Compound	Symmetry	Theory	Remark	Result	observed
Mn16O48BrCl15	Pm	HSE06+D3	-	magnetic moment per atom 0.0 μB per atom	-
MgCuGa2	Cmcm	DFT-r2SCAN	-	ΔH$_f$ -0.2 eV atom⁻¹	-
(110)-oriented Pb$_3$Ir$_3$O$_{11}$ surface	Pn$\bar{3}$	DFT-r2SCAN	-	surface energy γ 0.9 J/m2	-
CsAgHfTe$_3$	Cmcm	r²SCANh	-	calculated smallest direct gap 0.55 eV; mass per unit volume 6.54 g/cm3; energy relative to competing phases 48 meV atom⁻¹	-
(111)-oriented Re$_3$As$_7$ surface	Im$\bar{3}$m	r²SCAN+rVV10	-	surface energy γ 1.2 J/m2	-
NaLiBi$_2$Se$_4$	R3m	G0W0 from r²SCAN (with r²SCAN's spin-orbit coupling added)	-	calculated G0W0+SOC direct band gap 1.12 eV; smallest vertical gap minus band gap by single-shot GW including spin-orbit effects 0.44 eV	-
FeSn$_3$	Cmce	DFT-r2SCAN	-	bulk modulus B$_0$ 58 GPa	-
NiAs-type zirconium monotelluride	-	r²SCAN+rVV10	-	atomic volume 24 Å3/atom	volume = 22.75 Å³/atom (diffraction)
ZrPt7	Fm-3m	DFT-r2SCAN	-	magnetic moment per atom 0.0 μB per atom	-
La$_2$OTe$_2$	Ibam	DFT-r2SCAN	-	magnetic moment per atom 0.0 μB per atom	-
wurtzite AlN	P63mc	DFT-r2SCAN	-	mass per unit volume 3.27 g/cm3; energy relative to competing phases -1623 meV atom⁻¹; cohesive energy (E$_{coh}$) 5.82 eV atom⁻¹	density = 3.26 g/cm³ (2H), cohesive energy = 5.76 eV per atom (heats of formation)
Sr$_4$Zn$_3$Si$_3$O$_{13}$	P$\bar{4}$3n	DFT-r2SCAN	-	bulk modulus B$_0$ 87 GPa	-
Hf$_7$TaC$_8$	Fm$\bar{3}$m	DFT-r2SCAN	-	bulk modulus B$_0$ 258 GPa	-
WSi$_2$N$_4$	P6$_3$/mmc	DFT-HSE06	-	calculated smallest direct gap 3.33 eV; calculated band gap with SOC 2.94 eV	-
Y$_8$AuIn$_7$O$_{24}$	P$\bar{1}$	r²SCANh	-	ΔH$_f$ -2.7 eV atom⁻¹	-
SrLa$_3$Sc$_2$Ir$_2$O$_{12}$	P1	DFT-r2SCAN	the magnetic order is undecided	magnetic moment per atom 0.1 μB per atom	-
Sb(SeO$_3$)F$_3$	C2/m	vdW-DF-cx	-	mass per unit volume 3.93 g/cm3; energy relative to competing phases -6 meV atom⁻¹	-
FeCo$_2$Ni$_2$	P4/mmm	DFT-r2SCAN	-	magnetic moment per atom 1.6 μB per atom	-
ZrMnGe	Pnma	DFT-r2SCAN	-	magnetic moment per atom 0.0 μB per atom	-
HfReN$_3$	Cmcm	DFT-r2SCAN	-	mass per unit volume 13.03 g/cm3; energy relative to competing phases 108 meV atom⁻¹; cohesive energy (E$_{coh}$) 6.45 eV atom⁻¹; Fermi-level density of states 0.42 per eV per atom	-
VCu$_7$P$_4$	P$\bar{4}$3m	DFT-r2SCAN	-	modulus of rigidity 57 GPa; Young's modulus of elasticity 150 GPa	-
Mo$_2$OsB$_2$	P4/mbm	DFT-r2SCAN	-	mass per unit volume 12.08 g/cm3; energy relative to competing phases 156 meV atom⁻¹; cohesive energy (E$_{coh}$) 6.62 eV atom⁻¹; Fermi-level density of states 0.46 per eV per atom	-
LuMo$_3$	P4/nmm	DFT-r2SCAN	-	modulus of rigidity 73 GPa; Young's modulus of elasticity 185 GPa	-
(11$\bar{2}$)-oriented Ni$_9$Co$_2$O$_{12}$ surface	C2/m	r²SCAN+U	-	valence band maximum below the vacuum level 4.9 eV	-
(100)-oriented CrTi$_{23}$O$_{48}$ surface	Pmmm	r²SCAN+U	-	ΔE_H* (anion site) -1.91 eV	-
trivanadium heptoxide (V$_3$O$_7$)	C2/m	DFT-r2SCAN	-	ΔH$_f$ -2.5 eV atom⁻¹	V3O7 (C2/c): formation enthalpy = -2327.9 kJ/mol, or -2.4127 eV/atom (298 K)
(110)-oriented TiNi$_{12}$Zn$_3$ surface	Im$\bar{3}$m	DFT-r2SCAN	-	surface energy γ 2.3 J/m2	-
Y(O$_2$)(OH)·3H$_2$O	P2$_1$/m	DFT-HSE06	-	calculated bandgap energy 5.8 eV	-
PbTa2S4	Pmc21	DFT-r2SCAN	-	ΔH$_f$ -1.1 eV atom⁻¹	-
CuNi2CoTe8	P-3m1	r²SCAN+rVV10	-	modulus of rigidity 26 GPa; Young's modulus of elasticity 68 GPa	-
LaCu3Al4O12	Im-3	DFT-r2SCAN	-	ΔH$_f$ -2.4 eV atom⁻¹	-
Ag15InAl16Te8S24	P1	r²SCANh	-	ΔH$_f$ -0.8 eV atom⁻¹	-